According to PET-OMat-S (machine-learned potential), Au1 Bi1 S2 (space group #166) (remark: without LO-TO splitting) has a highest Γ-point phonon frequency of 230 cm-1.

According to BEEF-vdW, MnPt9Au2 (space group P4/mmm) has an atomic volume of 16.2 Å³/atom.

According to PBEsol, Al1 Na1 Se4 Zn2 (space group #40) has a ΔHf of -0.73 eV atom⁻¹.

According to r2SCAN+rVV10, Ni1 O1 S2 Sr1 (space group #63) has a ΔHf of -1.37 eV atom⁻¹.

At the PET-OMAD-S (machine-learned potential) level, Nb8 Pb1 (space group #139) (remark: without LO-TO splitting) shows a highest Γ-point phonon frequency of 205 cm-1.

According to PBEsol, Pd3 Se6 Te2 Zr1 (space group #1) has a theoretical bandgap of 0.00 eV.

As measured, unstrained TaSe2 (P63/mmc) has a volume of 21.75 Å³/atom (diffraction). At the r2SCAN+D3(BJ) level, 6R-TaSe2 (space group R3m) (+0.5% uniaxial strain along [11-20]) shows an atomic volume of 22.0 Å³/atom.

According to r2SCAN, Mo4 Pt4 Ru4 Ta1 W3 (space group #71) (biaxially strained by -1.5% in the (001) plane) (remark: doubtful) has a strain-induced change in total energy of 11.21 meV atom⁻¹.

According to HSE06, Ag1 Cs1 P1 Rb1 (space group #11) has a theoretical smallest valence-to-conduction band gap at the same k-point of 1.731 eV and a hole eff. mass (directional harmonic avg.) of 1.580 m₀.

At the rev-vdW-DF2 level, Br2 I1 V1 (space group #40) (↑↓↑↓ spin order) shows a theoretical bandgap of 0.00 eV.

According to rev-vdW-DF2, Hf1 Pt2 S10 Ta2 (space group #12) (at a pressure of 4.5 GPa) has a density of states N(E) averaged over approximately EF ± 0.4 eV of 0.289 states/eV per atom.

According to r2SCAN, vanadium(II) selenide (space group #194) (remark: not the ground state) has a density of states N(E) averaged over approximately EF ± 0.2 eV of 0.089 states/eV per atom, a degree of spin polarisation around EF of 35.99 % and a largest on-site spin moment of 2.716 Bohr magnetons.